We ran DFT-PBEsol on FeCoB (Ima2) (+3% biaxial strain in the (001) plane, other dimensions held) and found that its magnetization M is 1.03 μ_B/atom.
When PdNi3 (P4/mmm) (-3.6% uniaxial strain along [110], other dimensions held) is calculated with AM05, the magnetization M is 0.54 μ_B/atom. As measured, unstrained Ni0.75Pd0.25 (alloy, Fm-3m) has a saturation moment per atom of 0.59 μB.
We ran HSEsol on MgCoTi2O6 (R3) and found that its magnetization M is 0.30 μ_B/atom.
When Mn3CuAs2 (P4mm) (+3.6% uniaxial deformation along [110]) is calculated with DFT (LDA), the magnetization M is 1.16 μ_B/atom.
When PbRu2NbO6 (P4/mmm) is calculated with DFT-r2SCAN (remark: doubtful), the magnetization M is 0.10 μ_B/atom.
When Ag2NiAlF7 weberite is calculated with PBE+U, the magnetization M is 0.00 μ_B/atom. Experimentally, it has a saturation moment per atom of 0.00755 μB (spontaneous moment, extrapolated to 0 K, magnetisation).
When Co2Pt2PdNi (C2/m) (-1% equibiaxial strain in (001)) is calculated with BLYP, the magnetization M is 0.92 μ_B/atom.
When ordered EuTe0.5Se0.5 (R-3m) is calculated with DFT-PBE, the magnetization M is 3.49 μ_B/atom.